DFT results

Ba2LaTaO6 (space group R-3), -2.25% uniaxial strain along [0001], other dimensions held | GGA-PBE | computed lowest direct bandgap: 3.797 eV
Ga2AlN3 (space group Immm), +1% uniaxial strain along [001], other dimensions held | HSE06@PBE | computed lowest direct bandgap: 2.465 eV; vs measured: Ga2AlN3 (alloy, P63mc): band gap 4.09 eV (film, photoluminescence peak)
ZrMo2O8 (space group P-3m1), +1.5% biaxial strain in the (0001) plane | rSCAN | computed lowest direct bandgap: 3.537 eV
2H-copper indium oxide (space group P63/mmc) | HSEsol | computed lowest direct bandgap: 2.735 eV
6H-silicon carbide, started as P63mc (form 2) | PW91 | computed lowest direct bandgap: 3.156 eV; vs measured: SiC (3C, F-43m): smallest direct gap 6.0 eV (298 K)
wurtzite aluminum antimonide | GW (G0W0 from PBE) | computed lowest direct bandgap: 1.698 eV; vs measured: AlSb (zincblende, F-43m): smallest direct gap 2.22 eV (298 K, electroreflectance)
sodium niobate (space group R3m), +1.6% uniaxial strain along [0001] | PBE0 | computed lowest direct bandgap: 5.695 eV; vs measured: unstrained NaNbO3 (Pbcm): smallest direct gap 4.45 eV (295 K, spectroscopic ellipsometry)
ordered Ga0.875Al0.125N (space group P3m1), +2% biaxial strain in the (0001) plane, other dimensions held | HSE06@PBE | computed lowest direct bandgap: 3.091 eV
MgSnO2 (space group P4mm) | HSE06@PBE | computed lowest direct bandgap: 2.794 eV
ordered Al0.5In0.5GaS3 (space group R3) | r2SCANh | computed lowest direct bandgap: 2.268 eV
Sb2Se2Te (space group R-3m) | HSEsol | computed lowest direct bandgap: 0.692 eV
NaYbSe2 (space group R-3m) | HSEsol (remark: 4f levels left out) | computed lowest direct bandgap: 3.801 eV